First-principles data

## ZrCl4 (P2/c)
revPBE+D3 results
atomic volume: 27.1 Å3/atom
experimental value: volume = 27.82 Å³/atom (diffraction)

## rhombohedral GaF$_3$
AM05 results
cell parameter a: 5.094 angstrom
c-axis length: 13.127 angstrom
experimental value: a = 5.012, c = 12.99 Å (293 K, diffraction)

## rock-salt YbSe (Fm$\bar{3}$m)
r2SCAN results
energy required to separate the solid into free neutral atoms: 4.56 eV atom⁻¹

## CuV2S4 (Fd-3m)
r2SCAN results
atomic volume: 17.1 Å3/atom

## NaClO3 (P213)
SCAN results
c$_{33}$: 64.2 GPa
c$_{44}$: 14.1 GPa
c$_{66}$: 14.1 GPa
experimental value: C44 = 12 GPa (single crystal, diffuse X-ray scattering)

## MnGa$_4$ (Im$\bar{3}$m)
r²SCAN+D3 results
local spin moment on Mn: 1.83 μ_B
experimental value: ordered moment = 0.8 μB (cubic PtHg4 type, for Mn, 1.5 K, neutron powder diffraction)

## BN (F$\bar{4}$3m)
revPBE+D3 results
remark: of the electrons alone, at long wavelengths
refraction index: 2.14
Δn: 0.000
experimental value: refractive index = 2.12 (cubic); BN (hexagonal layered (hBN), P63/mmc): size of the birefringence = 0.9 (single crystal, at 250 nm, optically negative, imaging spectroscopic ellipsometry)

## KAg$_2$SbS$_4$ (I$\bar{4}$2m)
AM05 results
cell parameter a: 6.667 angstrom
c-axis length: 9.144 angstrom
experimental value: a = 6.886, c = 8.438 Å (crystal structure determination)